In$_{2}$AlP$_{3}$ in I$\bar{4}$m2 / SCAN / volume: 23.7 Å³/atom
GeSi2N4 in P21/m, -1.2% biaxial strain in the (001) plane / GFN1-xTB (tight binding) / volume: 11.7 Å³/atom
AlBN2 in P-3m1 / rVV10 / density of states within about 0.2 eV of the Fermi level: 0.401 states/eV per atom
Ba$_{2}$ZrSnO$_{6}$ in Fm$\bar{3}$m, at 2 GPa / DFT (PBEsol) / computed band gap: 4.28 eV; vs measured: BaZr0.5Sn0.5O3 (alloy, Pm-3m) at ambient pressure: band gap 4.2 eV (UV-vis diffuse reflectance at room temperature)
RbNbO$_{3}$ in P4mm / PET-MAD-S 1.6 (machine-learned potential) / volume: 16.3 Å³/atom; vs measured: RbNbO3 (P-1): volume 17.24 Å³/atom (diffraction)
SiSn in R3m / PET-MAD-S 1.6 (machine-learned potential) / volume: 27.2 Å³/atom
cubic CdS in F$\bar{4}$3m / DFT (PBE) (remark: without LO-TO splitting) / top optical phonon: 217 cm-1; vs measured: CdS (F-43m): highest zone-centre phonon 246 cm⁻¹ (film, 4.1 nm, 100 K, in situ resonant Raman)
HfVNb2N4 in P2/m / DFT (PBE) / density of states within about 0.2 eV of the Fermi level: 0.539 states/eV per atom
HgZnSiS$_{4}$ in I$\bar{4}$, on the lattice of HgZnSiSe4 / DFT (PBE) / shear modulus (Hill average): 18.48 GPa / Young's modulus (Hill average): 43.66 GPa / elastic constant C11: 38.45 GPa / elastic constant C12: 9.99 GPa / elastic constant C13: 16.49 GPa
W$_{2}$SSe$_{3}$ in P3m1, -1% uniaxial strain along [1-100] / SevenNet-l3i5+D3(BJ) (machine-learned potential) / volume: 19.2 Å³/atom
AgSn in P$\bar{6}$m2 / DFT (PBEsol) / volume: 21.4 Å³/atom
KSnI$_{2}$Br in Amm2 / HSEsol / computed smallest direct gap: 0.933 eV